Benchmark for BaTiO3 (Pm-3m)

Band gap: calculated: AM05 1.79 eV; GW (G0W0@PBEsol) 3.31 eV; DFT-HSE06 3.22 eV; DFT (LDA) 1.81 eV; PBEsol+U 1.83 eV; DFT-PBE 1.65 eV; PBE+U 2.02 eV; GLLB-SC 3.86 eV; LDA+SOC 1.80 eV; DFT-r2SCAN 2.15 eV | experiment: 3.41 eV (thermal gap from high-temperature equilibrium conductivity (above 600 C), conductivity minimum vs PO2)
Lattice constant a: calculated: DFT (LDA) 3.937 Å | experiment: 4.012 Å (cubic perovskite, cubic phase, stable above 393 K); 4.009 Å (cubic, cubic phase, stable above 130 C); 4.012 Å (cubic perovskite, above 200 C); 4 Å (cubic perovskite, high-temperature paraelectric phase)
Density: calculated: DFT (LDA) 6.346 g/cm³ | experiment: 6.02 g/cm³ (cubic); 6 g/cm³ (cubic perovskite)
Volume: calculated: PBE+U 13.27 Å³/atom; DFT-r2SCAN 12.78 Å³/atom; DFT-PBE 13.08 Å³/atom; DFT (LDA) 12.2 Å³/atom; AM05 12.67 Å³/atom; PET-OMat-S (machine-learned potential) 13.12 Å³/atom; SevenNet-0 (machine-learned potential) 13.14 Å³/atom | experiment: 12.87 Å³/atom (diffraction); 12.86 Å³/atom (diffraction)